We ran PW91 on Ta$_2$W$_2$CN$_3$ [#156] and found that its calculated VBM–CBM gap is 0.0 eV.

In the lab, unstrained AlAs (F-43m) shows a band gap of 2.16 eV (approximate). We ran RPBE on AlAs (aluminum arsenide) (uniaxial strain ε = +1.5% along [111]) and found that its calculated VBM–CBM gap is 1.5 eV.

When a 2D sheet of SnSe$_2$ (tin(IV) selenide) (biaxial strain ε$_∥$ = +3%) is calculated with hybrid DFT (HSE06), the electron affinity χ is 5.2 eV.

When Ca$_3$Ag$_8$ [#229] is calculated with DFT-PBEsol, the ΔH$_f$ is -0.2 eV atom⁻¹.

We ran DFT-PBE on Au$_4$Cu [#166] (constrained to the Au$_4$Ag lattice) and found that its density of states within about 0.2 eV of the Fermi energy is 0.304 states/eV per atom.

When CoCu$_5$ [#123] is calculated with DFT-PBEsol, the ρ$_{calc}$ is 9.362 g/cm3, the average distance from each atom to its closest neighbor is 2.482 Å, the cell length a is 2.482 Å, the lattice constant c is 10.84 Å and the mean distance between the cobalt site and the 12 closest atoms is 2.499 Å.

We ran DFT-PBE on ordered Zr$_{0.5}$Ti$_{0.5}$O$_2$ [#115] (remark: doubtful) and found that its effective mass of electrons is 1.02 m_e.

We ran rev-vdW-DF2 on ZrBr$_4$ (zirconium tetrabromide) [#13] ((001)-plane biaxial strain: +3%) and found that its strain energy is 2.933 meV atom⁻¹ and its mean in-plane normal stress in the tension-positive convention is 0.480 GPa.

When SrZn2N2 [P2/m] is calculated with DFT (LDA), the density of states within about 0.2 eV of the Fermi energy is 0.205 states/eV per atom.

We ran DFT (r2SCAN) on In$_2$AlSb$_3$ [#164] and found that its cell volume per atom is 27 Å3/atom.

When K$_2$NaGaP$_2$ [#72] (+3% [010] uniaxial strain, lateral dimensions fixed) is calculated with revPBE, the calculated minimum vertical band gap is 1.336 eV.

We ran PBE+D3(BJ) on Cs$_2$SiSe$_3$ [#12] (strained +1.8% in shear between [001] and [010]) and found that its effective mass of electrons is 1.20 m_e.

We ran GFN1-xTB (tight binding) on ordered AlP$_{0.5}$As$_{0.25}$Sb$_{0.25}$ [#160] (remark: without LO-TO splitting) and found that its top zone-centre optical mode is 455 cm^-1.

When fluorite-type cobalt disilicide (+1% [111] uniaxial strain, lateral dimensions fixed) is calculated with GFN1-xTB (tight binding), the lowest ω$_{opt}$(Γ) (< 0 if imaginary) is 295.3 cm^-1.

When In$_3$PAsSb [#8] is calculated with DFT-PBE, the cell length a is 23.00 Å, the unit-cell edge length b is 4.428 Å, the lattice constant c is 7.682 Å, the ρ$_{calc}$ is 5.150 g/cm3, the average distance from each atom to its closest neighbor is 2.655 Å and the conventional-cell β is 109.4 deg.

As measured, unstrained InP (F-43m) has a volume of 25.41 Å³/atom (diffraction). When InP (indium(III) phosphide) ((001)-plane biaxial strain: +1.5%) is calculated with DFT-PBEsol, the cell volume per atom is 26 Å3/atom.